Q: What does PBE give for tantalum(III) nitride (TaN) [P-6m2] (on the lattice of WN) (remark: without LO-TO splitting)?
A: The top zone-centre optical mode is 576 cm⁻¹.

Q: What does PBEsol give for zinc monosulfide (ZnS) [P6_3mc] (+1.6% biaxial strain in the (0001) plane)?
A: The a-axis length is 3.847 angstrom, the c lattice constant is 42.86 angstrom, the volumetric mass density is 4.124 g/cm3, the nearest-neighbor distance averaged over all atoms is 2.324 angstrom, the distance from sulfur to the closest atom in its first coordination shell is 2.323 angstrom and the longest S bond length in the first coordination shell is 2.342 angstrom.
As measured, unstrained ZnS (phase not stated) has a density of 4100 kg/m³ (Ag-activated scintillator).

Task: estimate the HSE06+SOC result for fluorite TiO2 [Fm-3m].
Answer: theoretical band gap 2.6 eV
Measurements on TiO2 (phase not stated) find a band gap of 3.1 eV (approximate).

Q: What does PBE give for In6P5As [C222]?
A: The theoretical band gap is 0.3 eV.

Task: estimate the PBE result for tungsten monophosphide (WP) [P6_3mc].
Answer: V/N 16 A^3/atom
In the lab, WP (Pnma) shows a volume of 14.39 Å³/atom (diffraction).

Task: estimate the PBE+D3(BJ) result for Br3I3Ru2 [Amm2] (+0.8% biaxial strain in the (100) plane).
Answer: V/N 29 A^3/atom

Task: estimate the rSCAN result for Mg5Na2Sn3 [I4/mmm] (remark: doubtful).
Answer: density of electronic states g(E) within roughly 0.2 eV on either side of the Fermi level 0.289 states/eV per atom

Task: estimate the SevenNet-0 (machine-learned potential) result for CGe3Sn4 [P-43m] (at 1.5 GPa).
Answer: V/N 25 A^3/atom

Q: What does PW91 give for a freestanding sheet of Ge2S5SbSc?
A: The theoretical minimum direct band gap is 0.901 eV.

Q: What does PBEsol give for AuZn3 [Pm-3m]?
A: The average Fermi velocity is 12.96 10⁵ m/s.

Task: estimate the r2SCAN result for Rb2TeCl3I3 [R3m].
Answer: hole effective mass (harmonic mean over directions) 1.491 m_0

Task: estimate the PET-OMat-S (machine-learned potential) result for TiCuInAl [P4mm].
Answer: V/N 16 A^3/atom

Task: estimate the PET-MAD-S 1.6 (machine-learned potential) result for α-Ta5Si3 [I4/mcm].
Answer: V/N 16 A^3/atom
Measurements on it find a volume of 15.76 Å³/atom (diffraction).

Q: What does PBEsol give for Ni2Pd [P-3m1] (remark: doubtful)?
A: The near-E_F spin polarization is -76.51 %.

Task: estimate the LAK result for vacancy-ordered double perovskite rubidium hexabromostannate(IV) (at 2 GPa).
Answer: V/N 31 A^3/atom

Task: estimate the PET-OMat-S (machine-learned potential) result for calcite-type aluminium orthoborate (-1.5% biaxial strain in the (0001) plane).
Answer: E(ε) − E(0) 6.189 meV atom⁻¹ and direction-averaged in-plane stress σ_ip (positive for tension) -8.470 GPa

Q: What does AM05 give for BiInLa [I4_1md] (remark: doubtful: it includes the strain energy of another functional's geometry)?
A: The formation enthalpy is -0.5 eV per atom.

Task: estimate the PBEsol result for AgCuO [Cmme] (+2% uniaxial strain along [001], other dimensions held) (remark: without LO-TO splitting).
Answer: top zone-centre optical mode 666 cm⁻¹

Q: What does GFN1-xTB (tight binding) give for MoN6Ti2V3 [P3m1] (remark: doubtful: it relaxed to a cell whose proportions differ from the given one's by over 8%)?
A: The lowest ω_opt(Γ) (< 0 if imaginary) is 76.59 cm⁻¹.

Task: estimate the SevenNet-l3i5 (machine-learned potential) result for ferroselite (iron diselenide).
Answer: formation enthalpy -0.4 eV per atom
Measurements on FeSe2 (Pnnm) find a formation enthalpy of -108.7 kJ/mol (298 K).

Task: estimate the LAK result for Fe8Hf3Nb [P3m1].
Answer: theoretical band gap 0.0 eV

Task: estimate the MACE-MPA-0 (machine-learned potential) result for SnSi2 [C2/m] (+2% uniaxial strain along [001], other dimensions held).
Answer: E(ε) − E(0) 3.222 meV atom⁻¹ and uniaxial stress (tension positive) 2.044 GPa

Task: estimate the PBEsol result for yttrium monoaluminate (YAlO3) [R32] (+2% biaxial strain in the (0001) plane).
Answer: V/N 12 A^3/atom
As measured, unstrained YAlO3 (P63/mmc) has a volume of 12.34 Å³/atom (diffraction).

Task: estimate the GLLB-SC result for CaMoO6Sr2 [Fm-3m] (at 8 GPa).
Answer: m_e* 1.14 m_0

Task: estimate the PET-MAD-S 1.6 (machine-learned potential) result for CGeSnTa [P3m1] (at 4 GPa).
Answer: V/N 19 A^3/atom

Task: estimate the PBE result for Sc4In3N7 [R-3m] (+1% biaxial strain in the (0001) plane).
Answer: E(ε) − E(0) 2.964 meV atom⁻¹ and direction-averaged in-plane stress σ_ip (positive for tension) 4.094 GPa

Q: What does PBEsol+D3(BJ) give for fluorite-type MgF2 [Fm-3m]?
A: The V/N is 10 A^3/atom.
Experiment gives MgF2 (P42/mnm) a volume of 10.73 Å³/atom (diffraction).

Q: What does PBE give for Hg6Se5Te [P3m1]?
A: The c44 is 11.12 GPa, the Poisson's ratio from the Hill-averaged bulk and shear moduli is 0.355, the longitudinal wave speed c_L in a polycrystal is 2.765 km/s, the polycrystalline transverse sound velocity is 1.311 km/s and the Debye temperature from elastic wave velocities is 138.8 K.

Q: What does PBEsol give for Al8Cu3Pt [C222] (+0.75% biaxial strain in the (001) plane)?
A: The V/N is 15 A^3/atom.

Q: What does PW91 give for rock-salt lanthanum monosulphide?
A: The bulk modulus K is 81 GPa.
As measured, LaS (Fm-3m) has a bulk modulus of 89 GPa (powder, synchrotron X-ray diffraction in a diamond anvil cell).

Task: estimate the PBEsol result for HfO6Sr2Ti [P4/mmm] (+1.2% uniaxial strain along [001]).
Answer: E(ε) − E(0) 1.673 meV atom⁻¹ and uniaxial stress (tension positive) 3.665 GPa

Task: estimate the HSE06@PBE result for MgSb2Si [Pna2_1].
Answer: theoretical band gap 1.2 eV